Formula  Space group  Theory  Result  measured
B20-type manganese monogermanide  -  DFT (r2SCAN)  formation energy from the elements -0.07 eV atom⁻¹  -
Bi6GaNb3O18  P1, no. 1  DFT (r2SCAN)  DOS effective mass md* of the conduction band 1.7 m_e; NC (300 K) 5.5e+19 cm⁻³; E_CB2 − E_CB1 0.50 eV; effective mass of holes 6.5 m_e; density-of-states mass md* for holes 11 m_e; Nv at 300 K 9.2e+20 cm⁻³  -
CaRhIrGa2  I-4m2  DFT (r2SCAN)  theoretical energy gap including spin-orbit interaction 0.00 eV  -
Pt2As  C2/m  DFT (r2SCAN)  avg. Bader vol. (Pt) 17.7 Å³; avg. Bader vol. (As) 14.2 Å³  -
CeBe13  Fm-3c, no. 226  DFT (r2SCAN)  V/N 9.8 Å^3/atom  volume 9.97 Å³/atom (100 K, diffraction)
MnNi2  I4_1/amd, no. 141  DFT (r2SCAN)  elastic constant C11 233 GPa; elastic constant C12 158 GPa; elastic constant C13 136 GPa; elastic constant C33 244 GPa; elastic constant C44 124 GPa; elastic constant C66 140 GPa  -
Cs4Ag6S5  P31m, no. 157  r2SCAN+rVV10  effective mass of electrons 0.95 m_e  -
AcBrF2  Cmcm  r2SCAN shifted to the HSE06 gap  refractive index extrapolated to infinite wavelength 1.75; ε_inf 3.08; 589 nm refractive index 1.78; long-wavelength Δn 0.116; optical birefringence at 589 nm 0.126; Abbe value 46  -